Within SevenNet-l3i5+D3(BJ) (machine-learned potential), YTaN2O [P4mm] is found to have a volume of 14.4 Å³ per atom.

C5H5NO3S [P21/c] (at 4 GPa) was studied in r²SCAN+D3(BJ), where its theoretical band gap equals 3.13 eV.

trigonal Al3B5Sb5As3 [P3m1] was studied in DFT-HSE06, where its theoretical band gap equals 0.00 eV.

Within MACE-MPA-0 (machine-learned potential), paramontroseite vanadium(IV) oxide (under biaxial strain of -1.6% in the (010) plane) (remark: doubtful: it relaxed to a cell whose proportions differ from the given one's by over 8%) is found to have a volume of 11.2 Å³ per atom. As measured, unstrained VO2 (Pnma) has a volume of 11.21 Å³/atom (diffraction).